First-principles data

Cu4LaNi (space group Cmmm), -1% (001) biaxial strain by revPBE → mean density of states in a window of roughly ±0.2 eV centred on E_F 0.534 states/eV per atom
C5Si4Ta (space group Imm2) by rSCAN → mean density of states in a window of roughly ±0.2 eV centred on E_F 0.180 states/eV per atom
CNZr2 (space group C2/m), biaxially strained by +3.6% in the (001) plane, cell otherwise fixed by r2SCAN → mean density of states in a window of roughly ±0.2 eV centred on E_F 0.263 states/eV per atom, strain-induced change in total energy 55.75 meV atom⁻¹, ⟨σ_∥⟩ (tension positive) 18.18 GPa
IPW, freestanding sheet by r2SCAN (remark: doubtful) → mean density of states in a window of roughly ±0.2 eV centred on E_F 0.478 states/eV per atom
GePb4Sn (space group P3m1) by PBE+D3(BJ) → mean density of states in a window of roughly ±0.2 eV centred on E_F 0.225 states/eV per atom
Co3Ni3Pt2 (space group P-4m2) by rSCAN → mean density of states in a window of roughly ±0.2 eV centred on E_F 0.759 states/eV per atom, spin polarisation of the electronic states near the Fermi level -60.32 %, maximum local spin moment 2.099 μB
Ga2Hg2SSe3, freestanding sheet, in the unit cell of In2Ga2SSe3 by r2SCAN → mean density of states in a window of roughly ±0.2 eV centred on E_F 0.567 states/eV per atom
FeMnPt2 (space group P2/m), in the unit cell of MnFeCo2 by PBEsol → mean density of states in a window of roughly ±0.2 eV centred on E_F 0.969 states/eV per atom, spin polarisation of the electronic states near the Fermi level -7.24 %, maximum local spin moment 2.324 μB
potassium trifluorochromate(II) (space group Pm-3m), at 2 GPa by LDA → mean density of states in a window of roughly ±0.2 eV centred on E_F 0.179 states/eV per atom, spin polarisation of the electronic states near the Fermi level 100 %, maximum local spin moment 3.716 μB; vs experiment: KCrF3 (monoclinic perovskite (I112/m), C2/m) at ambient pressure: ordered moment = 3.34 μB (for Cr, 10 K, neutron powder diffraction)
AlNi2Ti (space group Fm-3m) by LDA → mean density of states in a window of roughly ±0.2 eV centred on E_F 0.855 states/eV per atom, mean carrier speed at the Fermi energy 2.903 10⁵ m/s
Al2PSbZr4 (space group Pm), +1.5% (001) biaxial strain by PBEsol → mean density of states in a window of roughly ±0.2 eV centred on E_F 0.327 states/eV per atom, strain-induced change in total energy 4.861 meV atom⁻¹, ⟨σ_∥⟩ (tension positive) 2.784 GPa
GeRu2Si (space group P4/mmm), +1% (110) biaxial strain by PBEsol → mean density of states in a window of roughly ±0.2 eV centred on E_F 0.171 states/eV per atom, strain-induced change in total energy 2.911 meV atom⁻¹, ⟨σ_∥⟩ (tension positive) 3.535 GPa